Computed values

* Sc$_{2}$SnP in Cmcm: HSE06 bulk modulus 86 GPa
* ordered Al$_{0.8}$Ga$_{0.2}$N in Immm: r2SCAN+D3(BJ)-ATM (remark: without LO-TO splitting) highest-frequency Γ mode without LO–TO splitting 807 cm^-1
* RbCs2OCl in P4/mbm: HSE06 average volume per atom 36 A^3/atom
* Ti$_{3}$PtZn$_{2}$ in P4mm: PET-OMat-S (machine-learned potential) bulk modulus 122 GPa
* ordered Sr$_{0.5}$Ca$_{0.5}$O in P$\bar{4}$m2: r²SCAN ε$_{∞}$ (isotropic average) 3.137, direction-averaged n(0) 1.771, birefringence n$_{∥}$ − n$_{⊥}$ relative to the optic axis 0.004
* LuSnSbTe$_{4}$ in R3m: rVV10 computed bandgap energy 0.4 eV
* ordered Mg$_{0.5}$Hg$_{0.5}$GeP$_{2}$ in I$\bar{4}$: LDA (remark: doubtful: it includes the strain energy of another functional's geometry) formation energy from the elements -0.2 eV/atom
* Sc2HfCu in P4/mmm: LAK average DOS within approximately ±0.2 eV of the Fermi level 0.993 states/eV per atom, Fermi velocity averaged over the Fermi surface 2.834 10⁵ m/s
* HfCuPd$_{3}$Zn in R3m, keeping the HfMn$_{3}$CuZn lattice: HSE03+SOC average DOS within approximately ±0.2 eV of the Fermi level 0.409 states/eV per atom
* Sn$_{3}$Pb$_{5}$ in P$\bar{4}$3m: revTPSS average volume per atom 39 A^3/atom
* W$_{2}$MnCr$_{3}$ in Amm2: HSE06 average volume per atom 13 A^3/atom
* Mg$_{6}$NbV$_{2}$Pb$_{3}$ in C2/m: r²SCAN average DOS within approximately ±0.4 eV of the Fermi level 0.387 states/eV per atom, spin polarisation near the Fermi level 4.45 %, maximum local spin moment 2.751 μB
* BaPb2V6O18 in C2: PBEsol static dielectric constant 18
* Cs$_{2}$SrCd$_{2}$S$_{4}$ in C2/m: r²SCAN formation energy from the elements -1.4 eV/atom
* ordered Hg$_{0.5}$Zn$_{0.5}$S in Pna2$_{1}$: Stillinger-Weber (force field) bulk modulus 70 GPa
* Ni$_{3}$Ge in P6$_{3}$/mmc: PBEsol average DOS within approximately ±0.2 eV of the Fermi level 0.665 states/eV per atom
* LaSF in P6$_{3}$/mmc: PBEsol computed smallest valence-to-conduction band gap at the same k-point 1.755 eV [experiment: LaSF (P4/nmm): band gap 2.71 eV (powder, diffuse reflectance)]
* AuRhO$_{2}$ in P6$_{3}$/mmc: r²SCAN average volume per atom 13 A^3/atom
* BiRhBr$_{6}$ in C2: rVV10 average volume per atom 31 A^3/atom
* Ba$_{2}$SiO$_{4}$ in Fddd: SevenNet-l3i5 (machine-learned potential) average volume per atom 18 A^3/atom [experiment: Ba2SiO4 (Pnma): volume 15.84 Å³/atom (diffraction)]
* Ba$_{2}$CdS$_{3}$ in Immm: v2-sregTM CBM effective mass 0.31 m₀
* Heusler ScCu$_{2}$In, (001) in-plane biaxial strain of +1%: HSE06 lowest Γ-point phonon frequency excluding acoustic modes (imaginary reported as negative) 114.9 cm^-1
* ordered In$_{0.6}$Ga$_{0.2}$Al$_{0.2}$As in Cm: r²SCAN harmonic average of the effective mass of holes over crystal directions 0.102 m₀, G$_{VRH}$ 34.68 GPa, Young's modulus (Voigt–Reuss–Hill average) 88.02 GPa, Poisson's ratio (Voigt–Reuss–Hill average) 0.269, empirically estimated Vickers hardness 5.237 GPa, isotropic aggregate V$_{P}$ 4.595 km/s
* YIn4N5 in I-4m2: PBEsol bulk modulus 130 GPa
* Mg$_{5}$ZnO$_{6}$ in R32, (0001) in-plane biaxial strain of -1%: rigid-ion Morse (force field) average volume per atom 11 A^3/atom
* In4BP5 in R3m: PET-OMat-S (machine-learned potential) formation energy from the elements 0.0 eV/atom
* SrNbNiAs2 in No. 119: PBEsol+DMFT largest persistent d-electron local moment in the paramagnet 0.243 μB, largest instantaneous d-shell magnetic moment 1.759 μB, quasiparticle mass enhancement 1.232
* Al2Se5 in C2/m, -3% uniaxial strain along [010]: optB88-vdW average volume per atom 25 A^3/atom
* wolframite-type GaTaO4 in P2/c, -2.4% biaxial strain in the (001) plane: r²SCAN average volume per atom 10 A^3/atom
* InSnTe in R$\bar{3}$m: r2SCAN0+SOC computed smallest valence-to-conduction band gap at the same k-point 0.860 eV
* CdSbO2F in P21/m, -0.5% biaxial strain in the (100) plane: rVV10 (remark: without LO-TO splitting) highest-frequency Γ mode without LO–TO splitting 619 cm^-1
* K$_{5}$H$_{3}$F$_{2}$ in C2/m: rev-vdW-DF2 (remark: doubtful) harmonic average of the effective mass of holes over crystal directions 1.797 m₀